Calculated properties

PbGeO3 (Cmcm) / HSE06 hybrid DFT / calculated smallest direct gap: 2.983 eV
SiGe (R-3m), +2% uniaxial strain along [11-20] / GFN1-xTB (tight binding) / volume: 23.4 Å³/atom
Co3Pt2Pd3 (P4mm) / WC / net magnetic moment: 0.88 μB/atom
BaPbSn2O6 (Cm) / mBJ (remark: doubtful) / hole mass (harmonic mean over directions): 1.998 m_e
SnGe10Si (Pm) / DFT (PBE) (remark: doubtful: it includes the strain energy of another functional's geometry) / formation energy: 0.04 eV/atom
ordered GaTe0.5Se0.5 (P-3m1), (0001) in-plane biaxial strain of +2% / MACE-MPA-0+D3(BJ) (machine-learned potential) / energy relative to the unstrained cell: 5.502 meV/atom / mean in-plane stress, positive in tension: 1.591 GPa
YInGa2O6 (P-3m1) / MACE-MPA-0 (machine-learned potential) / volume: 12.4 Å³/atom
AgBiS2 (R-3m), +3.6% uniaxial strain along [11-20], other dimensions held / DFT (PBEsol) / calculated smallest direct gap: 1.071 eV
IrPtS2Te2 (Cm), biaxially strained by +1.5% in the (001) plane, cell otherwise fixed / DFT-LDA / calculated band gap: 0.00 eV
Li2TaNbO6 (R3), +3.6% uniaxial strain along [0001], other dimensions held / DFT (PBEsol) / mean distance to the nearest neighbour: 1.937 Å / shortest distance from Ta to its first shell of neighbours: 1.905 Å / longest distance from Ta to its first shell of neighbours: 2.116 Å
calcite-type gallium borate (R-3c), (0001) in-plane biaxial strain of +2.4% / DFT (PBEsol) (remark: doubtful) / hole mass (harmonic mean over directions): 1.459 m_e
CuScO2 (P63/mmc), on the lattice of CuInO2 / DFT-LDA / calculated band gap: 2.35 eV; vs experiment: unstrained CuScO2 (phase not stated): optical gap = 3.3 eV
HfZrGe2O8 (I-4m2) / WC (remark: doubtful: it includes the strain energy of another functional's geometry) / formation energy: -2.63 eV/atom
Sr2BiNbO6 (I4/m) / MACE-MPA-0 (machine-learned potential) / formation energy: -2.57 eV/atom
Dion–Jacobson layered perovskite CsCa2Nb3O10 (P4/mmm) / r2SCAN meta-GGA / formation energy: -3.02 eV/atom
W4Co2C (Fd-3m) / DFT (PBE) / volume: 12.9 Å³/atom
Ti5MoC6 (C2/m) / PET-OMat-S (machine-learned potential) / shear modulus (Hill average): 179.1 GPa / Young's modulus (Hill average): 438.6 GPa / Poisson's ratio (Hill average): 0.225 / longitudinal speed of sound in a polycrystal: 9.537 km/s / transverse speed of sound in a polycrystal: 5.684 km/s / elastic Debye temperature: 864.7 K
BiInAsSb (R3m), on the lattice of BiAlAsSb / DFT (PBEsol) / mean distance to the nearest neighbour: 2.870 Å / mean distance from the In site to its 6 nearest neighbours: 2.969 Å
Al7P2As5 (R3m) / DFT (PBE) / volume: 22.7 Å³/atom
Ti (P6/mmm) / EAM (force field) / elastic constant C44: 15.06 GPa / Poisson's ratio (Hill average): 0.363 / longitudinal speed of sound in a polycrystal: 5.843 km/s / transverse speed of sound in a polycrystal: 2.712 km/s / elastic Debye temperature: 346.3 K; vs experiment: C44 = 70.5 GPa (300 K, measured polycrystal stiffness); Ti (P63/mmc): Poisson's ratio = 0.321 (isotropic), longitudinal speed of sound = 6.07 km/s (298 K); Ti (hcp, P63/mmc): transverse speed of sound = 3092 m/s (polycrystal); Ti (phase not stated): Debye temperature = 420 K (mostly from low-temperature calorimetry)
CoAu2Cu (C2/m), P = 6 GPa / DFT (PBEsol) / density of states within about 0.2 eV of the Fermi level: 0.995 states/eV per atom / spin polarisation near the Fermi level: -71.63 % / largest spin moment on one atom: 1.662 μB
MoVS3Te (P3m1) / PBE+D3(BJ) / net magnetic moment: 0.11 μB/atom
CdCu3O4 (Cm) / DFT (PBEsol) / density: 6.324 g/cm³ / mean distance to the nearest neighbour: 1.942 Å / lattice constant a: 10.93 Å / lattice constant b: 6.242 Å / lattice constant c: 7.762 Å / β of the conventional cell: 133.3 °
ordered Cd0.5Zn0.5O (R3m), P = 2 GPa / DFT (PBEsol) / lowest optical phonon at the zone centre (negative if imaginary): 56.33 cm⁻¹